First-principles data

| crystal | symmetry | method | volume [Å³/atom] | measured |
|---|---|---|---|---|
| Au2ScYGe2 | No. 156 | HSE06 | 19.7 | - |
| Zr4Sn3HfN2 | No. 69 | HISS | 19.2 | - |
| GaAl4N4As | No. 44 | r2SCAN | 12.5 | - |
| half-Heusler SnRhNb | - | PBEsol | 19.1 | volume = 19.21 Å³/atom (diffraction) |